[LDA] monoclinic C14H24Si2 in C2/m: theoretical smallest valence-to-conduction band gap at the same k-point = 4.670 eV
[r²SCAN] rhombohedral sulfur, under biaxial strain of +2.25% in the (0001) plane, other dimensions fixed: CBM effective mass = 1.39 m_e
[HSE06] monoclinic Zn2Cd3MgS6 in Cm: theoretical smallest valence-to-conduction band gap at the same k-point = 2.704 eV
[PET-OMat-S (machine-learned potential)] orthorhombic BiSn2SbS5 in Cmc2_1: lowest zone-center optical phonon frequency (negative if imaginary) = -25.19 cm⁻¹
[PET-MAD-S 1.6 (machine-learned potential)] MgSc2HfN4 in P2/m: lowest zone-center optical phonon frequency (negative if imaginary) = 142.2 cm⁻¹
[r²SCAN] cubic Ir2Ta in Fd-3m, fixed TaCo2 cell: average distance from each atom to its closest neighbor = 2.525 Å, mean distance d_avg of the 6 nearest atoms from the Ir site = 2.388 Å
[r²SCAN] orthorhombic SnPtCd2 in Cmc2_1: maximum distance from Cd to its first-shell neighbors = 3.559 Å
[vdW-DF-C09] Sr2CdO3 in I4/mmm: theoretical smallest valence-to-conduction band gap at the same k-point = 1.709 eV
[r²SCAN] Zn3InAlSe6 in R3, +3% biaxial strain in the (0001) plane: volume = 26 Å³ per atom
[r2SCAN+D3(BJ)] C14H30Cl2N4O8 in P1, at 3 GPa (remark: doubtful: the cell isn't fully relaxed; without LO-TO splitting): top zone-centre optical mode = 3503 cm⁻¹
[PBEsol] monoclinic VNiO4 in C2/m (remark: doubtful): polycrystalline shear modulus in the Voigt-Reuss-Hill approximation = 60.63 GPa, Young's modulus (Voigt–Reuss–Hill average) = 162.4 GPa, νH = 0.339, isotropic aggregate VP = 7.448 km/s, shear sound speed (polycrystalline) = 3.674 km/s, Debye temperature from elastic constants = 557.3 K
[r²SCAN] monoclinic Nb2MoSi3Ge3 in C2: volume = 15 Å³ per atom
[r²SCAN] monoclinic Cu5NiCo2 in C2/m: net magnetic moment μ = 0.5 Bohr magnetons per atom
[PBEsol] rhombohedral FeBaSb2O6 in R3: ρ_calc = 5.587 g/cm3, average distance from each atom to its closest neighbor = 2.034 Å, a = 5.487 Å, lattice parameter c = 18.21 Å, mean distance d_avg of the 6 nearest atoms from the Ba site = 2.816 Å
[HISS] tetragonal V6Ta in I4/mmm, fixed TaNb6 cell: theoretical energy band gap = 0.0 eV
[r2SCAN+rVV10] brownmillerite Fe2Sr2O5 in Pbcm, +1.6% axial strain along [010] at fixed cross-section: net magnetic moment μ = 1.1 Bohr magnetons per atom
[r2SCAN+D3(BJ)] rhombohedral platinum disulfide in R-3m, external pressure of 4 GPa: volume = 20 Å³ per atom [experiment: PtS2 (P-3m1) at ambient pressure: volume 18.26 Å³/atom (diffraction)]
[PBEsol] PbS2 in Fm-3m: average DOS within approximately ±0.2 eV of the Fermi level = 1.445 states/eV per atom, mean Fermi speed = 3.344 10⁵ m/s
[BEEF-vdW] tetragonal Al4CoPt5 in P4/mmm (remark: doubtful: it relaxed to a cell whose proportions differ from the given one's by over 8%): volume = 15 Å³ per atom
[r2SCAN+rVV10] trigonal Sn3Se2Te in P-3m1: polycrystalline shear modulus in the Voigt-Reuss-Hill approximation = 31.74 GPa, Young's modulus (Voigt–Reuss–Hill average) = 79.18 GPa, νH = 0.247, isotropic aggregate VP = 3.891 km/s, shear sound speed (polycrystalline) = 2.254 km/s, Debye temperature from elastic constants = 244.0 K
[SevenNet-l3i5 (machine-learned potential)] orthorhombic Ni3CoPd2Ir2Si4 in Fmm2, [010]–[100] shear strain: +2.25%: strain energy Es = 1.861 meV per atom, shear component of the stress tensor = 2.078 GPa
[PET-OMAD-S (machine-learned potential)] monoclinic MoMg3O6 in C2/m: polycrystalline shear modulus in the Voigt-Reuss-Hill approximation = 80.52 GPa, Young's modulus (Voigt–Reuss–Hill average) = 202.1 GPa, νH = 0.255, isotropic aggregate VP = 7.674 km/s, shear sound speed (polycrystalline) = 4.403 km/s, Debye temperature from elastic constants = 663.1 K
[HSE06+D3(BJ)] monoclinic C4H5F2NO2 in P2_1/c, external pressure of 4.5 GPa: theoretical smallest valence-to-conduction band gap at the same k-point = 7.242 eV, hole effective mass (harmonic mean over directions) = 7.090 m_e
[PBEsol+SOC] TaTiCoIn in P4mm, on the lattice of HfTiCoIn: net magnetic moment μ = 0.3 Bohr magnetons per atom
[PBEsol] rhombohedral NbAu3SeTe3 in R3m: Debye temperature from elastic constants = 162.0 K
[r²SCAN] TiNiAl3 in P3m1, on the lattice of TiAgAl3: reflectivity R(λ = 589 nm) = 41.90 %, RI at 589 nm = 2.997, extinction coefficient at 589 nm = 2.158, RI at 193 nm = 0.962, extinction coefficient at 193 nm = 2.489
[LDA+U+SOC] rhombohedral NdKSe2 in R-3m (remark: not the ground state): largest on-site spin moment = 2.784 μB, maximum absolute local orbital moment = 4.416 μB
[HSE06] rhombohedral copper aluminum diselenide in R3m: theoretical energy band gap = 0.2 eV [experiment: CuAlSe2 (chalcopyrite, I-42d): band gap 2.67 eV (298 K)]
[LAK] monoclinic FeRuTi2O6 in Cm: average DOS within approximately ±0.2 eV of the Fermi level = 0.126 states/eV per atom, spin polarisation near the Fermi level = -59.21 %, largest on-site spin moment = 3.726 μB
[LDA] tetragonal AgNiCr2 in P4/mmm: average DOS within approximately ±0.4 eV of the Fermi level = 1.102 states/eV per atom, polycrystalline shear modulus in the Voigt-Reuss-Hill approximation = 93.22 GPa, Young's modulus (Voigt–Reuss–Hill average) = 240.9 GPa, largest normal-mode wavenumber at the simulation cell's Brillouin-zone center = 291.8 cm⁻¹, largest on-site spin moment = 1.598 μB, magnetocrystalline anisotropy energy (positive for an easy axis) = 0.023 meV per atom
[r2SCAN+D3(BJ)] monoclinic ZrSnS2Se2 in C2/m: mean distance d_avg of the 6 nearest atoms from the Zr site = 2.628 Å
[optB88-vdW] C5BCl2MnO5 in Fdd2, at 2 GPa: CBM effective mass = 1.87 m_e